A free-standing 2D crystal of Si was studied in DFT-PBEsol, where its E_vac − EF equals 4.65 eV.
GeC (space group R3̄m, no. 166) (at 4.5 GPa) was studied in DFT (LDA), where its computed direct band gap equals 0.499 eV.
SiGe2C (space group P-4m2) was studied in DFT-PBE (remark: without LO-TO splitting), where its ω_max(Γ) equals 553 cm-1.
FeMn₂Sb (space group F4̄3m, no. 216) was studied in DFT (LDA) (remark: doubtful), where its near-Fermi-level density of states (DOS, window half-width ≈ 0.2 eV) equals 0.911 states/eV per atom, its average vF equals 1.480 10⁵ m/s, its spin polarization P close to the Fermi level equals 92.59 % and its maximum site-projected spin moment equals 2.629 μB.
Within TPSS, PtSnTe₄ (space group P3m1, no. 156) is found to have a near-Fermi-level density of states (DOS, window half-width ≈ 0.2 eV) of 0.369 states/eV per atom.
Within DFT-PBEsol, Nb3VO8 (space group Cmmm) is found to have a V/N of 11.3 Å3/atom.
V₂LiNaO₆ (space group C2/c, no. 15) (+2% biaxial (001) strain at constant perpendicular cell length) was studied in DFT-PBEsol, where its elastic strain energy equals 1.361 meV atom⁻¹ and its mean biaxial stress (tension positive) equals 1.126 GPa.
CrW₃O₁₂ (space group P4/mmm, no. 123) (with the lattice vectors of W₃MoO₁₂) was studied in LAK (remark: doubtful), where its near-Fermi-level density of states (DOS, window half-width ≈ 0.4 eV) equals 0.308 states/eV per atom.
MgZnGaAl3O8 (space group R3m) (+1.6% biaxial strain in the (0001) plane) was studied in PET-OMat-S (machine-learned potential), where its elastic strain energy equals 5.970 meV atom⁻¹ and its mean biaxial stress (tension positive) equals 5.816 GPa.
NbReSe4 (space group P-6m2) (on the lattice of NbReS4) was studied in DFT (LDA), where its near-Fermi-level density of states (DOS, window half-width ≈ 0.2 eV) equals 0.670 states/eV per atom.
D019 SnTi₃ (space group P6₃/mmc, no. 194) was studied in WC, where its near-Fermi-level density of states (DOS, window half-width ≈ 0.2 eV) equals 1.056 states/eV per atom.
LiNbO2 (space group P63/mmc) (at 1.5 GPa) was studied in DFT-r2SCAN, where its volume change equals -0.932 %.
YSc (space group P-6m2) (-1.2% biaxial strain in the (0001) plane) was studied in DFT-PBEsol, where its near-Fermi-level density of states (DOS, window half-width ≈ 0.2 eV) equals 1.992 states/eV per atom, its average vF equals 2.267 10⁵ m/s, its elastic strain energy equals 2.838 meV atom⁻¹ and its mean biaxial stress (tension positive) equals -1.230 GPa.
CaO was studied in rigid-ion Morse (force field), where its V/N equals 13.6 Å3/atom. In experiments on it, the volume is 13.92 Å³/atom (298 K, diffraction).
Within DFT-PBE, WTiO4 (space group Cmmm) (at 2 GPa) is found to have a near-Fermi-level density of states (DOS, window half-width ≈ 0.2 eV) of 0.587 states/eV per atom.
Cd₄CaBaSb₄ (space group P2/m, no. 10) was studied in PET-OMat-S (machine-learned potential), where its G_VRH equals 15.47 GPa and its isotropic Young's modulus in the Voigt–Reuss–Hill (VRH) scheme equals 40.63 GPa.
Within PBE+D3(BJ), SnTaS₂Se₂ (space group P3m1, no. 156) ((0001) biaxial strain, ε = -2.4%) is found to have a V/N of 21.1 Å3/atom.
Nb₂TaVN₄ (space group P3m1, no. 156) was studied in PET-MAD-S 1.6 (machine-learned potential), where its G_VRH equals 219.3 GPa, its isotropic Young's modulus in the Voigt–Reuss–Hill (VRH) scheme equals 522.7 GPa, its elastic tensor component C11 equals 545.7 GPa, its elastic tensor component C12 equals 144.8 GPa, its elastic tensor component C13 equals 112.5 GPa and its elastic tensor component C33 equals 723.4 GPa.
Zr₃HfO₈ (space group Amm2, no. 38) ((010) biaxial strain, ε = -0.5%) was studied in DFT-r2SCAN, where its V/N equals 11.1 Å3/atom.
CrNaTeS₄ (space group P2/m, no. 10) was studied in DFT-r2SCAN, where its harmonic average of the effective mass of holes over crystal directions equals 1.478 m_e and its maximum site-projected spin moment equals 2.960 μB.
Within DFT-r2SCAN, Cr₃Mo₃Si₂ (space group R32, no. 155) (uniaxially strained by +1.5% along [0001]) is found to have a near-Fermi-level density of states (DOS, window half-width ≈ 0.2 eV) of 0.592 states/eV per atom, an elastic strain energy of 3.074 meV atom⁻¹ and a uniaxial normal stress (compression negative) of 5.047 GPa.
Within DFT-PBEsol, HfTiSrBaO₆ (space group I4̄, no. 82) ((110) biaxial strain, ε = +2%) is found to have a lattice constant c of 8.232 Å, a crystal density of 6.789 g/cm3, a mean nearest-neighbour distance of 2.136 Å, a shortest bond length from Ti to its first coordination sphere of 1.939 Å, a longest center-to-vertex distance in the Ti coordination polyhedron of 2.073 Å and a strain along the (110) plane normal of -1.203 %.
Within PBE0@PBE, alpha-Si3N4 (space group P31c) (+2.4% biaxial strain in the (0001) plane, other dimensions held) is found to have a computed direct band gap of 6.566 eV. In the lab, unstrained Si3N4 (P31c) shows an optical gap of 5.6 eV (powder, diffuse reflectance edge).
Within DFT (LDA), Ge₃Si₃N₈ (space group Imm2, no. 44) ((001) biaxial strain, ε = +3%) is found to have a unit cell dimension a of 5.761 Å, a b lattice parameter of 5.787 Å, a lattice constant c of 7.752 Å, a crystal density of 5.322 g/cm3, a mean nearest-neighbour distance of 1.854 Å and a shortest bond length from Ge to its first coordination sphere of 1.863 Å.